Simulation summary

When LaYO3 in R-3 (R-3 order with 50% unlike pairs) is calculated with M06-2X (remark: doubtful: a label or description may not fit the structure that was computed), the theoretical band gap Eg is 7.7 eV.

When Sn2Si4C5Ge in Pmm2, orthorhombic (pressure: 15 GPa) is calculated with HISS, the theoretical band gap Eg is 0.0 eV.

We ran r2SCAN+rVV10 on AgNi4Se8 in F-43m, cubic ([111] axis strained by +2.4%, remaining dimensions unchanged) and found that its theoretical band gap Eg is 0.0 eV.

When Ca3GeO in Imma, orthorhombic (uniaxially strained by -1% along [100]) is calculated with vdW-DF-cx (remark: doubtful: the gap is so narrow that the bands may be crossed or inverted), the theoretical band gap Eg is 0.1 eV. In experiments on Ca3GeO (Imma), the optical gap is 0.8 eV (from a Tauc plot for a direct gap, at room temperature, by diffuse reflectance, on a pressed powder).

We ran r2SCAN+D3(BJ) on C30H18 in C2/c, monoclinic (pressure: 4 GPa) and found that its theoretical band gap Eg is 1.0 eV.

We ran HSE06 on Ti3Co3Al2 in R32 (on the lattice of Mo3Co3Al2) and found that its theoretical band gap Eg is 0.0 eV.

When NaHSe in C2/m is calculated with HSE06+D3(BJ), the theoretical band gap Eg is 3.4 eV.

When AlBSb2 in R3m, rhombohedral ((10-10) biaxial strain, ε∥ = +2.25%, ε⊥ = 0) is calculated with BLYP, the theoretical band gap Eg is 0.0 eV.

We ran HSE06 on CaC2-III in C2/m and found that its theoretical band gap Eg is 3.6 eV.

When ThBi in R-3m is calculated with r2SCAN-L, the theoretical band gap Eg is 0.0 eV.

We ran rVV10 on Al5FeHf in P4/mmm, tetragonal (biaxial ε∥ = -1.2%, (110) plane) and found that its theoretical band gap Eg is 0.0 eV.

We ran r2SCAN on La4O3 in I4/mmm, tetragonal (biaxial ε∥ = -1%, (001) plane) and found that its theoretical band gap Eg is 0.0 eV.